CuCd2GaSe4 (space group I-42m, No. 121) was studied in hybrid DFT (HSE06), where its calculated band gap equals 1.32 eV.
ScPt2Zn (space group I4/mmm, No. 139) (uniaxial [100] strain of -1.5%) was studied in HISS, where its calculated band gap equals 0.00 eV.
Mg3BeSe2Te2 (space group R3m, No. 160) was studied in DFT (r2SCAN) (remark: without LO-TO splitting), where its ω_max(Γ) equals 462 1/cm.
PtCo4Pd (space group P2/m, No. 10) was studied in optB88-vdW, where its D(E) averaged from about 0.2 eV below to about 0.2 eV above E_F equals 0.912 states/eV per atom, its spin polarization P close to the Fermi level equals -61.10 % and its max. atomic spin moment m_s equals 1.763 μB.
Within DFT (r2SCAN), ferroelectric LN (space group R3c, No. 161) (sheared by +2.4% between the [0001] and [1-100] axes) is found to have a total (electronic + ionic) dielectric constant of 34.0. Experiment gives unstrained LiNbO3 (R3c) a static permittivity of 28 (single crystal, 298 K, component along modulating field).
Within GFN1-xTB (tight binding), ordered Sn0.25Si0.75 (space group P-4m2, No. 115) (uniaxial [100] strain of -1.5%) is found to have a volume of 24.0 Å³ per atom.
Within DFT (r2SCAN), CaNi2As2 (space group I4/mmm, No. 139) is found to have a crystallographic density D_x of 6.248 g/cc, a mean NN distance of 2.503 Å, an a-axis length of 4.053 Å, a c-axis lattice parameter of 9.941 Å and an average of the 4 shortest interatomic distances from the Ni site of 2.341 Å. When it is measured, a = 4.055, c = 9.921 Å (collapsed-tetragonal ThCr2Si2-type, single crystal, 300 K, single-crystal XRD).
Within PET-OMat-S (machine-learned potential), NiCuTe (space group F-43m, No. 216) (-2% (001) biaxial strain) is found to have a strain energy of 2.686 meV/atom and a half-trace of the in-plane stress tensor (compression negative) of -1.239 GPa.
Within DFT (r2SCAN), β-tin (space group I41/amd, No. 141) is found to have a volume of 27.6 Å³ per atom. Measurements on it find a volume of 27.06 Å³/atom (298 K, diffraction).
Zn3S2Se (space group I-4m2, No. 119) was studied in PBEsol on HSE06 bands + SOC (remark: doubtful), where its isotropically averaged electron mobility μ_e at 300 K equals 501.3 cm²/Vs, its electron mobility perpendicular to the c axis at 300 K equals 502.3 cm²/Vs, its electron mobility parallel to c at 300 K equals 499.2 cm²/Vs, its mean μ_e in the strained plane at 300 K equals 500.8 cm²/Vs, its mobility of electrons along the normal to the strained plane at T = 300 K equals 502.3 cm²/Vs and its orientation-averaged mobility of holes at 300 K equals 57.72 cm²/Vs.
Sn7Se2Te5 (space group C2/m, No. 12) was studied in MACE-MPA-0 (machine-learned potential), where its G_H equals 19.84 GPa, its Young's modulus (Voigt–Reuss–Hill average) equals 50.91 GPa, its Poisson's ratio from the Hill-averaged bulk and shear moduli equals 0.283, its polycrystalline longitudinal elastic wave velocity v_l equals 3.256 km s⁻¹, its speed of sound (shear waves, polycrystal) equals 1.792 km s⁻¹ and its Debye temperature Θ_D from the average sound velocity equals 188.8 K.
Within DFT (PBEsol), ordered Sr0.5Ca0.5O (space group R-3m, No. 166) is found to have a conduction-band effective mass of 0.52 m_e.
Within DFT (PBEsol), delafossite YCuO2 (space group R-3m) (+1% uniaxial strain along [11-20]) is found to have a lowest zone-centre optic mode frequency (negative when imaginary) of 122.9 1/cm, a ⟨ε_∞⟩ of 5.053 and a direction-averaged n(0) of 2.248.
Within MS0, Ba2SiGeO6 (space group Fm-3m, No. 225) is found to have an E_f of -2.46 eV atom⁻¹.
Within DFT (r2SCAN), RbLi2YCl6 (space group R-3, No. 148) (sheared by +5.4% between the [0001] and [1-100] axes) (remark: without LO-TO splitting) is found to have an ω_max(Γ) of 320 1/cm.
Within PET-OMat-S (machine-learned potential), InGaAl2N4 (space group P-42m, No. 111) (P = 2.5 GPa) is found to have an orientation-averaged phonon thermal conductivity at 300 K of 87.14 W/(m·K), a phonon thermal conductivity perpendicular to the c-axis at 300 K of 95.06 W/(m·K), a phonon thermal conductivity along the c-axis at 300 K of 71.30 W/(m·K) and a Tr(κ_L)/3 at 300 K with zero isotopic mass variance of 89.07 W/(m·K).
Ge2SO3 (space group Cm, No. 8) was studied in RPA@r2SCAN, where its GeS2–GeO2 mixing energy (P63mc endmembers as reference) equals 133.9 meV/atom.
Within HSE12s, HfMoS3Te (space group P3m1, No. 156) (P = 4 GPa) is found to have a calculated band gap of 0.00 eV.
Within DFT (r2SCAN), Mn2Fe2Ni (space group I4mm, No. 107) (under uniaxial strain of +1% in the [001] direction, other dimensions fixed) is found to have a D(E) averaged from about 0.2 eV below to about 0.2 eV above E_F of 0.570 states/eV per atom, a spin polarization P close to the Fermi level of -47.99 %, a max. atomic spin moment m_s of 3.769 μB, a strain energy of 7.128 meV/atom and a uniaxial tensile stress (negative in compression) of -3.296 GPa.
In3BiTe4 (space group I4/mmm, No. 139) was studied in hybrid DFT (HSE06), where its volume equals 31.3 Å³ per atom.
Within PBEsol+U, BaLaZr2O5 (space group P4/mmm) (on the lattice of BaLaTi2O5) is found to have a calculated band gap of 0.00 eV.
KMgSb (space group P4/nmm, No. 129) was studied in HSE12, where its calculated band gap equals 2.08 eV.
NbCoNiAl (space group F-43m, No. 216) (P = 1.5 GPa) was studied in mBEEF, where its magnetic moment equals 0.41 Bohr magnetons per atom.
CaAgIn2 (space group Cmcm, No. 63) was studied in PET-OMat-S (machine-learned potential), where its G_H equals 18.96 GPa, its Young's modulus (Voigt–Reuss–Hill average) equals 49.79 GPa, its maximum zone-centre phonon frequency ω_max of the modelled cell equals 158.4 1/cm, its Poisson's ratio from the Hill-averaged bulk and shear moduli equals 0.313, its polycrystalline longitudinal elastic wave velocity v_l equals 3.330 km s⁻¹ and its speed of sound (shear waves, polycrystal) equals 1.737 km s⁻¹.
Within rSCAN, Al2BAs3 (space group I-4m2, No. 119) (P = 8 GPa) is found to have a volume of 18.2 Å³ per atom.
Zn4SSe2Te (space group Amm2, No. 38) was studied in PET-OMAD-S (machine-learned potential), where its K_0 equals 60 GPa.
CrRh3 (space group P63/mmc, No. 194) was studied in DFT (r2SCAN) (remark: without LO-TO splitting), where its ω_max(Γ) equals 248 1/cm.
Ba3LaO4 (space group C2/m) (-4.5% biaxial strain in the (001) plane, other dimensions held) was studied in SevenNet-0 (machine-learned potential), where its strain energy equals 46.50 meV/atom and its half-trace of the in-plane stress tensor (compression negative) equals -8.790 GPa.
Within DFT (PBEsol), Nb3CN2 (space group Cm, No. 8) (remark: without LO-TO splitting) is found to have an ω_max(Γ) of 652 1/cm.
Within SevenNet-l3i5 (machine-learned potential), Ga2TaNbO8 (space group Cmmm, No. 65) is found to have an E_f of -2.29 eV atom⁻¹.
TiMoReS6 (space group Cm, No. 8) was studied in BEEF-vdW, where its volume equals 19.6 Å³ per atom.
Within DFT (PBEsol), ordered In0.75Al0.25P (space group R3m, No. 160) is found to have a lowest zone-centre optic mode frequency (negative when imaginary) of 44.58 1/cm.